Task: estimate the rev-vdW-DF2 result for WPtSe4 (No. 164).
Answer: formation energy from the elements -0.26 eV/atom

Q: What does PBE+D3(BJ) give for LiAgCS3 (No. 9) (remark: doubtful: it includes the strain energy of another functional's geometry)?
A: The formation energy from the elements is -0.28 eV/atom.

Q: What does rev-vdW-DF2 give for SnPbSeTe (No. 129)?
A: The formation energy from the elements is -0.43 eV/atom.

Task: estimate the PET-MAD-S 1.6 (machine-learned potential) result for Sn2SbI (No. 123).
Answer: formation energy from the elements 0.01 eV/atom

Q: What does DFT-PBEsol give for BaSnGe2O7 (No. 74)?
A: The formation energy from the elements is -1.85 eV/atom.

Q: What does DFT-PBEsol give for Pt2GeSi (Pmc21) (remark: doubtful: it includes the strain energy of another functional's geometry)?
A: The formation energy from the elements is -0.60 eV/atom.

Task: estimate the PET-MAD-S 1.6 (machine-learned potential) result for ordered Mo0.25W0.75 (No. 40).
Answer: formation energy from the elements 0.11 eV/atom

Q: What does DFT-PBE give for CaCr4Zn8 (No. 139)?
A: The formation energy from the elements is 0.12 eV/atom.

Q: What does DFT-PBE give for Mg2HfSnO6 (No. 87)?
A: The formation energy from the elements is -2.32 eV/atom.

When GaSe (P-6m2) is measured, the formation enthalpy is -159 kJ/mol, or -0.824 eV/atom (298 K).
Q: What does PET-OMAD-S (machine-learned potential) give for GaSe (No. 187) (remark: doubtful: it includes the strain energy of another functional's geometry)?
A: The formation energy from the elements is -0.55 eV/atom.

Q: What does DFT-PBE give for AuAg2In3 (Amm2) (remark: doubtful: it includes the strain energy of another functional's geometry)?
A: The formation energy from the elements is 0.02 eV/atom.

Q: What does DFT-PBE give for Lu2CoSn4 (Cmcm)?
A: The formation energy from the elements is -0.43 eV/atom.